Computed values

DFT (LDA) predicts that Pt7Ni [Fm-3m] (+1% biaxial strain in the (001) plane) (remark: doubtful) has a magnetization M of 0.19 μB/atom. r2SCAN+D3(BJ) predicts that VPt2S6 [C2/m, No. 12] (remark: doubtful: the run may have ended in a false, metastable or unconverged electronic or spin state) has a magnetization M of 0.11 μB/atom. AM05 predicts that Mn2CoSn [F-43m, No. 216] (+2% biaxial strain in the (111) plane, other dimensions held) (remark: doubtful: the run may have ended in a false, metastable or unconverged electronic or spin state) has a magnetization M of 2.04 μB/atom. Experimentally, unstrained Mn2CoSn (F-43m) has a saturation moment per atom of 0.745 μB (polycrystal, 5 K, SQUID). DFT-PBEsol predicts that Zr2NbCo6Sn3 [Immm, No. 71] has a magnetization M of 0.52 μB/atom.